Benchmark for NH4MoO3(IO3) (Pna21)

Volume: calculated: r2SCAN+U 11.34 Å³/atom | measured: 11.24 Å³/atom (296 K, diffraction)